Benchmark for CsVOF3 (Pbam)

Volume: calculated: r2SCAN+U 17.2 Å³/atom; r²SCAN 17.16 Å³/atom; r2SCAN+rVV10 16.61 Å³/atom; PBE+U 18.69 Å³/atom | expt.: 17.16 Å³/atom (150 K, diffraction)